Calculated properties

With r²SCAN, we obtain for SrS2 (I4/mcm) (pressure: 1.5 GPa) (remark: without LO-TO splitting) a top zone-centre optical mode of 495 1/cm. As measured, SrS2 (C2/c) has a highest zone-centre phonon of 474 cm⁻¹ (nanostructure, Raman).